First-principles data

PET-MAD-S 1.6 (machine-learned potential) predicts that Cs3RbLi2In2Br12 (R3m, rhombohedral) has an enthalpy of formation of -1.74 eV per atom.
GGA-PBEsol gives ZrS2 (P-3m1, trigonal) a hole conductivity effective mass (directional harmonic mean) of 0.597 mₑ.
DFT-LDA gives SnSi2O6 (C222) a calculated density of 3.138 g/cm^3, an average nearest-neighbor distance of 1.648 Å, a cell parameter a of 5.195 Å, a lattice constant b of 9.446 Å, a c lattice constant of 5.843 Å and an avg. NN distance at the Sn site (4 neighbors) of 1.903 Å.
B3LYP gives GeSiP2O (Cc, monoclinic) a computed minimum direct band gap of 2.568 eV.
GGA-PBE predicts that RuTa2NbO8 (Cmmm, orthorhombic) has an enthalpy of formation of -2.33 eV per atom.
rev-vdW-DF2 gives Sn2SeH2 (C2/m, monoclinic) an avg. NN distance at the Se site (3 neighbors) of 2.812 Å.
r²SCAN gives MgAgCoF6 (P-31c, trigonal) a net magnetic moment μ of 0.00 μ_B/atom.
BLYP predicts that Nb4CN3 (Cmmm, orthorhombic) has a D(E) averaged from about 0.2 eV below to about 0.2 eV above EF of 0.413 states/eV per atom.
revPBE gives Pb2ZrNbO6 (P4/mmm, tetragonal) (at 9 GPa) a computed band gap of 0.00 eV.
r2SCAN+rVV10 gives RbAu (Pm-3m) an average volume per atom of 33.0 Å3/atom. Experiment gives it a volume of 34.41 Å³/atom (293 K, diffraction).
DFT-LDA gives 4H-Ge (P63/mmc) a single-crystal elastic constant C44 of 46.20 GPa, a Hill-averaged Poisson ratio of 0.205, a HV (empirical estimate) of 8.125 GPa, a longitudinal wave velocity of the polycrystalline aggregate of 5.119 km/s, a speed of sound (shear waves, polycrystal) of 3.119 km/s and a Debye temperature ΘD from the average sound velocity of 367.1 K. As measured, Ge (Fd-3m) has a microindentation hardness of 800 kgf/mm² (single crystal) and a longitudinal speed of sound of 5400 m/s. As measured, Ge (cubic, Fd-3m) has a transverse speed of sound of 3.207 km/s (0 K). As measured, Ge (diamond cubic, Fd-3m) has a Poisson's ratio of 0.278 (125 to 375 K). As measured, Ge (diamond, Fd-3m) has a Debye temperature of 378 K.
GGA-PBE predicts that CuIn2Se3Br (P1, triclinic) has an average volume per atom of 29.4 Å3/atom.
GGA-PBE gives CaMgOS (Pmmm, orthorhombic) an electron effective mass m* of 0.24 mₑ.
GGA-PBEsol gives wurtzite CdSe (P6_3mc, hexagonal) (remark: without LO-TO splitting) a maximum zone-center phonon frequency (no LO-TO splitting) of 185 cm^-1.
PET-OMat-S (machine-learned potential) predicts that PdCrO2 (C2/m, monoclinic) (biaxially strained by -1.5% in the (001) plane) has an average volume per atom of 11.6 Å3/atom.
PBE0 gives NaFeF3 (Cmcm, orthorhombic) (spin-unpolarized) a computed band gap of 5.51 eV.
r²SCAN gives HfVO4 (P21) a max. atomic spin moment ms of 1.043 Bohr magnetons.
PET-OMat-S (machine-learned potential) predicts that LaBi2Pb (P4/mmm, tetragonal) has an average volume per atom of 31.5 Å3/atom.
PBE+D3(BJ) gives HfCl4 (P2/c, monoclinic) a wavenumber of the lowest-lying optical phonon at the Brillouin zone centre (negative if imaginary) of 38.82 cm^-1.
r2SCAN+rVV10 predicts that rock-salt TaC (remark: without LO-TO splitting) has a maximum zone-center phonon frequency (no LO-TO splitting) of 541 cm^-1.
PET-OMAD-S+D3(BJ) (machine-learned potential) gives theta-Al2O3 (ε_[010] = +3%, uniaxial) an average volume per atom of 9.4 Å3/atom. Experimentally, unstrained Al2O3 (C2/m) has a volume of 9.37 Å³/atom (diffraction).
GGA-PBEsol gives SnSi2Ge3 (Cm, monoclinic) (ordered variant in Imm2) a computed band gap of 0.24 eV.
HSE06@PBE gives AlTaO4 (P2/c, monoclinic) a computed minimum direct band gap of 5.682 eV.
GGA-PBE predicts that Dy3Fe4Ni9B2 (P6/mmm, hexagonal) has an enthalpy of formation of -0.34 eV per atom.